PBEsol run on ordered K2.5Li0.5As (R-3m) finished: second-order elastic constant C44 = 3.16 GPa, Poisson's ratio from the Hill-averaged bulk and shear moduli = 0.314, speed of sound (longitudinal, polycrystalline) = 3.281 km s⁻¹, transverse acoustic velocity vT in polycrystalline form = 1.709 km s⁻¹, Debye temperature derived from elastic moduli = 179.6 K, highest Γ-point phonon frequency of the simulation cell = 480.3 cm⁻¹
r²SCAN run on Ru3Ti2Y(110) surface (P4/mmm), 6.6 Å slab finished: avg. NN distance rNN = 2.616 angstrom, film thickness (nucleus to nucleus) = 5.300 angstrom, shortest interatomic distance = 2.524 angstrom
PBEsol run on Ga2S2Te (I41md), Hf substituting for Ga, 1 in 16 (remark: doubtful) finished: total spin moment per cell = 0.237 Bohr magnetons, largest on-site spin moment = 0.047 Bohr magnetons
HISS+SOC run on ordered W0.5Mo0.5Pt2(110) surface (P4/mmm), 7.8 Å slab (remark: doubtful: it includes the strain energy of another functional's geometry) finished: surface energy = 2.82 J m⁻²
r²SCAN run on SiZr2 (I4/mcm), sodium on the silicon site (Na_{Si}), with 12.5% sodium finished: mean density of states in a window of roughly ±0.4 eV centred on EF = 0.590 states/eV per atom
rev-vdW-DF2 run on Mo2Se6Ta (Cm) finished: formation energy = -0.72 eV per atom
HSE06 run on AgCd2GaSe4 (I-42m), (100) surface, 9.0 Å film finished: computed smallest direct gap = 2.020 eV [measured: bulk AgCd2GaSe4 (Pmn21): band gap = 1.7 eV (293 K, optical absorption edge)]
LDA run on CaAl2Si2-type As2BaMg2(11-20) surface, 11.2 Å slab (remark: doubtful: it includes the strain energy of another functional's geometry) finished: surface energy = 0.89 J m⁻²
r²SCAN run on CuNb8Rh7 (I4/mmm), dopant pair: middle finished: lattice constant a = 8.007 angstrom, c-axis lattice parameter = 15.49 angstrom, d_min(Cu–Cu) = 3.838 angstrom
HSE06 run on Ir2Si (Pnma), Co substituting for Si, 1 in 8 finished: substitutional energy = 1.87 eV
r²SCAN run on MoNNb (P3m1), neutral niobium vacancy (V_{Nb}), 27 atoms/cell finished: average nearest-neighbor outward relaxation at the defect site = -0.107 angstrom, largest displacement magnitude among host-lattice atoms = 0.160 angstrom
SevenNet-0 (machine-learned potential) run on Al4CuIr5 (P4/mmm) (remark: without LO-TO splitting) finished: highest-frequency Γ mode without LO–TO splitting = 390 cm⁻¹